Calculated properties

| Compound | Symmetry | System | Theory | Remark | Result | experiment |
|---|---|---|---|---|---|---|
| C11b tungsten disilicide | - | uniaxially strained by -1.2% along [001] | PET-MAD-S 1.6 (machine-learned potential) | without LO-TO splitting | maximum zone-center phonon frequency (no LO-TO splitting) 461 cm^-1 | WSi2 (I4/mmm): highest zone-centre phonon = 450 cm⁻¹ (film, Raman scattering) |
| PbGeSiN4 | Pm | cell parameters taken from SnGeSiN4 | PBEsol | - | average electron effective mass 0.23 m₀ | - |
| Sn4Ni4AuAg | Pm | - | LDA | - | calculated electronic band gap 0.00 eV | - |
| NaBiSTe | Pmm2 | - | PET-OMAD-S (machine-learned potential) | without LO-TO splitting | maximum zone-center phonon frequency (no LO-TO splitting) 280 cm^-1 | - |